{"compound": "HfCd", "space_group": "P4/nmm, tetragonal", "system": "on the lattice of HfAg", "method": "DFT (LDA)", "average DOS within approximately ±0.2 eV of the Fermi level [states/eV per atom]": 0.774, "mean Fermi velocity ⟨vF⟩ [10⁵ m/s]": 3.688}
{"compound": "TiMo2SiC4", "space_group": "P3m1, trigonal", "method": "r²SCAN+SOC", "V/N [Å³ per atom]": 12.3}
{"compound": "GaAlNP", "space_group": "P2221, orthorhombic", "method": "hybrid DFT (HSE06)", "remark": "doubtful", "theoretical band gap [eV]": 0.28}
{"compound": "Mg2TiRh4In", "space_group": "P4/mmm, tetragonal", "method": "DFT-PBEsol", "shear modulus (VRH average) [GPa]": 81.83, "polycrystalline Young's modulus (Hill) [GPa]": 211.0, "single-crystal elastic constant C11 [GPa]": 279.7, "single-crystal elastic constant C12 [GPa]": 98.85, "single-crystal elastic constant C13 [GPa]": 124.4, "single-crystal elastic constant C33 [GPa]": 248.5}
{"compound": "CuRh3Al4", "space_group": "Pmmm", "method": "TM", "V/N [Å³ per atom]": 13.1}
{"compound": "NiCN2", "space_group": "R-3m, rhombohedral", "system": "-1.5% biaxial strain in the (0001) plane", "method": "GAM", "total magnetic moment per atom [Bohr magnetons per atom]": 0.00}
{"compound": "Hg3ZnS4", "space_group": "P-43m, cubic", "method": "rSCAN", "remark": "doubtful: it includes the strain energy of another functional's geometry", "E_f [eV atom⁻¹]": -0.39}
{"compound": "Eu2AgMg", "space_group": "Amm2", "method": "DFT-PBEsol", "remark": "without LO-TO splitting", "highest Γ-point phonon frequency [cm-1]": 217}
{"compound": "WCo3Si4", "space_group": "R3, rhombohedral", "method": "DFT-PBEsol", "single-crystal elastic constant C33 [GPa]": 359.3, "single-crystal elastic constant C44 [GPa]": 89.26, "ν_VRH": 0.308, "polycrystalline P-wave velocity [km s⁻¹]": 6.415, "polycrystalline transverse sound velocity [km s⁻¹]": 3.378, "Debye characteristic temperature from elastic data [K]": 494.1}
{"compound": "Rb2VI3F", "space_group": "Immm", "method": "DFT (r2SCAN)", "lowest optical phonon frequency at Γ (imaginary shown as negative) [cm-1]": 32.38}
{"compound": "In7Zn2", "space_group": "P-31m, trigonal", "system": "on the lattice of In7Pb2", "method": "hybrid DFT (HSE06)", "theoretical band gap [eV]": 0.00}
{"compound": "Ca2PI", "space_group": "R-3m, rhombohedral", "method": "PET-OMAD-S (machine-learned potential)", "V/N [Å³ per atom]": 28.5, "lab value": "volume = 29.75 Å³/atom (diffraction)"}
{"compound": "ScRuSi", "space_group": "P-62m", "method": "DFT-PBEsol", "average DOS within approximately ±0.2 eV of the Fermi level [states/eV per atom]": 0.270}
{"compound": "V2Se", "space_group": "P4/nmm, tetragonal", "method": "rVV10", "average DOS within approximately ±0.2 eV of the Fermi level [states/eV per atom]": 0.869}
{"compound": "Nb2Ru", "space_group": "C2/m, monoclinic", "method": "DFT-PBEsol", "average DOS within approximately ±0.4 eV of the Fermi level [states/eV per atom]": 0.884, "maximum phonon frequency at Γ (simulation cell) [cm-1]": 258.2}
{"compound": "Pb2AlTaO6", "space_group": "Fm-3m", "method": "GAM", "incompressibility [GPa]": 162}
{"compound": "Cs2YbCl4", "space_group": "I4/mmm, tetragonal", "system": "+1.5% biaxial strain in the (001) plane", "method": "r²SCAN50", "theoretical direct gap Eg,dir [eV]": 6.951, "energy relative to the unstrained structure [meV atom⁻¹]": 2.293, "mean biaxial stress (tension positive) [GPa]": 0.650}
{"compound": "SrPbSO6", "space_group": "P312, trigonal", "method": "TASK", "average electron effective mass [m0]": 0.61}
{"compound": "Zr3WIn2C2", "space_group": "P3m1, trigonal", "method": "hybrid DFT (HSE06)", "theoretical band gap [eV]": 0.00}
{"compound": "KTaN2", "space_group": "I-42d, tetragonal", "method": "DFT (r2SCAN)", "directionally averaged hole effective mass (harmonic mean) [m0]": 0.969}
{"compound": "Sn2GeSi5", "space_group": "P3m1, trigonal", "system": "+1.6% biaxial strain in the (0001) plane", "method": "HISS+SOC", "energy relative to the unstrained structure [meV atom⁻¹]": 7.141, "mean biaxial stress (tension positive) [GPa]": 2.969}
{"compound": "CaMgBiCl", "space_group": "R-3m, rhombohedral", "method": "evGW0@r²SCAN", "theoretical band gap [eV]": 2.26}
{"compound": "Be2GeSiP4", "space_group": "I-4, tetragonal", "method": "PET-OMat-S (machine-learned potential)", "E_f [eV atom⁻¹]": -0.35}
{"compound": "TiTaNbIr", "space_group": "F-43m", "method": "PET-MAD-S 1.6 (machine-learned potential)", "lowest optical phonon frequency at Γ (imaginary shown as negative) [cm-1]": 126.8}
{"compound": "Cu3Sn2S2", "space_group": "R-3m", "method": "r²SCAN+D3(BJ)", "V/N [Å³ per atom]": 17.2}
{"compound": "SrLa2Al2", "space_group": "Cmmm, orthorhombic", "method": "PET-MAD-S 1.6 (machine-learned potential)", "incompressibility [GPa]": 30}
{"compound": "CaYPt4Zn2", "space_group": "P-6m2", "method": "DFT-PBEsol", "V/N [Å³ per atom]": 18.3}
{"compound": "Zn6ZrO8", "space_group": "Fm-3m", "method": "PBEsol+U+D3(BJ)-ATM", "remark": "without LO-TO splitting", "highest Γ-point phonon frequency [cm-1]": 631}
{"compound": "CuGa3As2Se2", "space_group": "P-4m2, tetragonal", "method": "DFT-PBEsol", "E_f [eV atom⁻¹]": -0.38}
{"compound": "Al4PSb3", "space_group": "I-42m, tetragonal", "system": "on the lattice of Al4AsSb3", "method": "hybrid DFT (HSE06)", "theoretical band gap [eV]": 1.68}
{"compound": "InAlN2", "space_group": "R-3m", "system": "at 3 GPa", "method": "r²SCAN0", "theoretical band gap [eV]": 4.33, "lab value": "Al0.5In0.5N (alloy, wurtzite, P63mc): optical gap = 2.56 eV (film, sputtered on sapphire, degenerate n-type 10^20-10^21 cm-3, Burstein-Moss shifted)"}
{"compound": "ZrRhPdCu", "space_group": "Pmmm, orthorhombic", "method": "r²SCAN+SOC", "E_f [eV atom⁻¹]": -0.66}